Within DFT-r2SCAN, monoclinic ZnCaP2O7 in No. 5 is found to have a calculated minimum direct energy gap of 5.63 eV.
SnTa2O7 in I-4m2 was studied in DFT-HSE06, where its calculated minimum direct energy gap equals 4.66 eV.
Sr3Ge2O7 in I4/mmm was studied in DFT-HSE06, where its calculated minimum direct energy gap equals 3.94 eV.
Within DFT-HSE06, delafossite InAgO2 is found to have a calculated minimum direct energy gap of 2.47 eV. Experiment gives it a smallest direct gap of 3.0 eV (3-layer polytype, powder, diffuse reflectance).
Within DFT-HSE06, TlCl3 in C2/m is found to have a calculated minimum direct energy gap of 3.40 eV.
Within DFT-HSE06, 2H-GaCuO2 in No. 194 is found to have a calculated minimum direct energy gap of 3.82 eV. Experiment gives GaCuO2 (Pna21) an optical gap of 1.47 eV (at an unstated temperature, by diffuse reflectance, on a powder).
Within DFT-HSE06, tetragonal MgSb2As2 in No. 92 is found to have a calculated minimum direct energy gap of 1.02 eV.
Within DFT-r2SCAN, orthorhombic PrPS in No. 62 (remark: 4f levels left out) is found to have a calculated minimum direct energy gap of 0.83 eV.
Within DFT-HSE06, delafossite ScCuO2 in No. 166 is found to have a calculated minimum direct energy gap of 3.68 eV, a density of 4.56 g cm⁻³ and an energy relative to the most stable decomposition products of -13 meV/atom. Experiment gives it an optical gap of 3.88 eV (3-layer polytype, powder, UV-vis absorption spectra).
Within DFT-HSE06, tetragonal strontium beryllium sulfide SrBeS2 in No. 122 is found to have a calculated minimum direct energy gap of 3.59 eV.
Within DFT-HSE06, monoclinic CuCs2HS2 in No. 11 is found to have a calculated minimum direct energy gap of 2.74 eV.
Within HSE06+D3, orthorhombic Tl3SeBr in No. 62 is found to have a calculated minimum direct energy gap of 1.58 eV, a density of 8.28 g cm⁻³ and an energy relative to the most stable decomposition products of 31 meV/atom.
tetragonal Mg4TeSe2S in No. 115 was studied in DFT-HSE06, where its calculated minimum direct energy gap equals 3.05 eV.
Within DFT-r2SCAN, orthorhombic ScOCl in No. 59 is found to have a calculated minimum direct energy gap of 4.78 eV.
tetragonal BeCsPSe4 in No. 82 was studied in r²SCAN+rVV10, where its calculated minimum direct energy gap equals 2.41 eV.
CuCrO4 in I-4 was studied in r²SCAN+U, where its calculated minimum direct energy gap equals 1.49 eV.
trigonal LaCsSeS in No. 156 was studied in DFT-HSE06, where its calculated minimum direct energy gap equals 3.47 eV.
Pb4Sn2Ta2O13 in Imm2 was studied in r²SCAN+rVV10, where its calculated minimum direct energy gap equals 2.28 eV.
Within DFT-HSE06, SrCrO4 in P21/m is found to have a calculated minimum direct energy gap of 4.05 eV.
monoclinic WOSe3 in No. 13 was studied in DFT-HSE06, where its calculated minimum direct energy gap equals 0.74 eV.
Within DFT-HSE06, rhombohedral HfP2S6 in No. 146 is found to have a calculated minimum direct energy gap of 2.87 eV.
Within DFT-HSE06, tetragonal cesium lanthanum beryllium nitride CsLaBe4N4 in No. 125 is found to have a calculated minimum direct energy gap of 2.39 eV.
Within DFT-HSE06, InGeI3 in Pna21 is found to have a calculated minimum direct energy gap of 2.15 eV.
Within DFT-HSE06, rhombohedral La2CI2 in No. 166 is found to have a calculated minimum direct energy gap of 0.97 eV.
Within DFT-HSE06, rhombohedral zirconium tin bromide ZrSnBr6 in No. 148 is found to have a calculated minimum direct energy gap of 2.58 eV.
tetragonal Cd2Ge5Se12 in No. 82 was studied in r²SCAN+rVV10, where its calculated minimum direct energy gap equals 1.98 eV.
tetragonal ScInP2O8 in No. 119 was studied in DFT-r2SCAN, where its calculated minimum direct energy gap equals 4.78 eV.
triclinic rubidium bismuth gallium fluoride RbBiGaF7 in No. 2 was studied in DFT-r2SCAN, where its calculated minimum direct energy gap equals 5.59 eV.
Within DFT-HSE06, ilmenite-type TlSbO3 is found to have a calculated minimum direct energy gap of 3.51 eV.
Within DFT-HSE06, tetragonal Li2SiF6 in No. 136 is found to have a calculated minimum direct energy gap of 10.82 eV.
orthorhombic SnLi2TeO6 in No. 34 was studied in DFT-HSE06, where its calculated minimum direct energy gap equals 4.28 eV. Experiment gives SnLi2TeO6 (Pnn2) a band gap of 4.0 eV.
Within DFT-HSE06, tetragonal mercury indium gallium sulfide Hg3In2Ga4S12 in No. 82 is found to have a calculated minimum direct energy gap of 2.46 eV.